Simulation summary

In the lab, Ca2NiWO6 (P21/c) shows an ordered moment of 1.94 μB (for Ni, 10 K, neutron powder diffraction). We ran HSE06 hybrid DFT on monoclinic Ca2NiWO6 (P21/c, #14) and found that its theoretical widest gap near the Fermi level is 4.063 eV, its theoretical gap between filled and empty levels is 4.063 eV and its largest spin moment on one atom is 1.755 μB.

In experiments on undoped As2Te3 (monoclinic, C2/m), the band gap is 1.0 eV (0 K). We ran optB88-vdW on Sc substituting for As (6-fold site) in alpha-As2Te3 (C2/m) (1 in 12) and found that its theoretical widest gap near the Fermi level is 0.543 eV and its theoretical gap between filled and empty levels is 0.543 eV.

We ran HSE06 hybrid DFT on a neutral B-on-S antisite (site 1 of 3) in Ag2SbBS4 (Pmn21) (32-atom cell) (remark: doubtful) and found that its theoretical widest gap near the Fermi level is 0.646 eV.

We ran DD-RSH-CAM+SOC on monoclinic Mg4SnSiO8 (C2/m, #12) and found that its theoretical widest gap near the Fermi level is 7.106 eV and its theoretical gap between filled and empty levels is 7.106 eV.

We ran HSE06 hybrid DFT on trigonal CsGeBiBr6 (P312, #149) and found that its theoretical widest gap near the Fermi level is 3.514 eV and its theoretical gap between filled and empty levels is 3.514 eV.

When neutral antisite S on the P sublattice (S_P) in a sheet of AuPS2 (cell size N_atoms = 32) is calculated with HSE06 hybrid DFT, the theoretical widest gap near the Fermi level is 1.350 eV, the net spin moment of the cell is 1 μB and the largest spin moment on one atom is 0.183 μB.

Experimentally, undoped Cu2ZnSiTe4 (tetragonal, I-42m) has a band gap of 1.47 eV. When a S atom occupying a Te lattice site (S_Te) in stannite Cu2ZnSiTe4 (sublattice concentration 1/16) is calculated with DD-r²SCANH, the theoretical widest gap near the Fermi level is 0.966 eV and the theoretical gap between filled and empty levels is 0.966 eV.

Experimentally, undoped GeBi4Te7 (P-3m1) has a band gap of 0.21 eV (powder, temperature dependence of resistivity in the intrinsic region). When a Pt atom occupying a Bi lattice site (Pt_Bi) (site 2 of 2) in trigonal GeBi4Te7 (P-3m1, #164) (sublattice concentration 1/12) is calculated with HSE06 hybrid DFT, the theoretical widest gap near the Fermi level is 0.418 eV, the theoretical gap between filled and empty levels is 0.000 eV, the net spin moment of the cell is 1 μB and the largest spin moment on one atom is 0.302 μB.